First-principles data

## SnPtSe4 (space group P2/m)
rev-vdW-DF2 results
mean atomic volume: 23.3 Å^3/atom

## CuP<sub>2</sub>SbSe<sub>6</sub> (space group C2)
PBE+D3(BJ) results
mean atomic volume: 23.8 Å^3/atom

## Pb<sub>2</sub>TaTiO<sub>6</sub> (space group Fm-3m)
DFT (PBE) results
mean atomic volume: 13.1 Å^3/atom

## TaNb5C2N4 (space group C2/m), -1.6% biaxial strain in the (010) plane
DFT (PBE) results
mean atomic volume: 10.8 Å^3/atom

## Ta<sub>3</sub>Ti<sub>2</sub>V<sub>2</sub>C<sub>7</sub> (space group R-3m), -0.75% isotropic strain within the (11-20) plane
DFT (PBEsol) results
mean atomic volume: 9.9 Å^3/atom

## FeO (space group Fm-3m), -2% biaxial strain in the (001) plane
PET-OMat-S (machine-learned potential) results
mean atomic volume: 10.5 Å^3/atom
measured: unstrained FeO (Fm-3m): volume = 10.12 Å³/atom (298 K, diffraction)

## Nb4CN2 (space group I4/mmm)
r2SCAN meta-GGA results
mean atomic volume: 12.2 Å^3/atom

## TiWMoAl (space group F-43m)
DFT (PBE) results
mean atomic volume: 15.7 Å^3/atom

## Pb<sub>4</sub>GeSeTe<sub>4</sub> (space group R3m)
DFT (PBEsol) results
mean atomic volume: 30.8 Å^3/atom

## MnSb (space group P6<sub>3</sub>/mmc)
DFT (PBEsol) results
mean atomic volume: 18.8 Å^3/atom
measured: volume = 21.26 Å³/atom (diffraction)

## ordered Cd<sub>0.5</sub>Zn<sub>0.5</sub>O (space group Cm)
PET-OMat-S+D3(BJ) (machine-learned potential) results
mean atomic volume: 14.2 Å^3/atom

## RbGeI<sub>3</sub> (space group Pm-3m)
PET-OMat-S (machine-learned potential) results
mean atomic volume: 42.7 Å^3/atom
measured: volume = 43.07 Å³/atom (diffraction)